Computed values

PBE run on cubic Ca3CSe (Pm-3m, #221) finished: calculated band gap = 0.00 eV
GW (G₀W₀@PBEsol) run on monoclinic GaAuCl4 (C2/m, #12) finished: calculated band gap = 2.57 eV
r2SCAN+D3(BJ) run on rhombohedral CdCl2 (R-3m, #166), shear strain of +1.5% between the [1-100] and [0001] directions finished: calculated band gap = 4.09 eV [measured: unstrained CdCl2 (R-3m): band gap = 6.4 eV (single crystal, near-normal-incidence reflectance)]
B3LYP run on monoclinic SnGe3Se4 (C2/m, #12), +1% biaxial strain parallel to (001) finished: calculated band gap = 0.00 eV
PBEsol run on tetragonal PbSnGe2 (P-4m2, #115), ε_[100] = +0.75%, uniaxial finished: calculated band gap = 0.00 eV
PBE+D3(BJ) run on orthorhombic AlB7P8 (Imm2, #44) finished: calculated band gap = 0.50 eV
PBEsol+D3 run on rhombohedral BiLiO3 (R-3c, #167) finished: calculated band gap = 0.58 eV [measured: BiLiO3 (Pccn): optical gap = 1.63 eV (diffuse reflectance)]
PBE+rVV10L run on orthorhombic Ag5Ir5YNa (Cmm2, #35), at a pressure of 3 GPa finished: calculated band gap = 0.00 eV
LDA run on orthorhombic perovskite AlScO3, +1.5% biaxial strain parallel to (010) finished: calculated band gap = 4.34 eV
PBEsol run on tetragonal PdLi2H4 (I4/mmm, #139) finished: calculated band gap = 1.13 eV
HSE06@PBE run on Ga3In3Se4Te2, 2D slab finished: calculated band gap = 2.00 eV
HSE06@PBE run on hexagonal CdMgSe2 (P63mc, #186), lattice parameters set to MgZnSe2 values finished: calculated band gap = 2.42 eV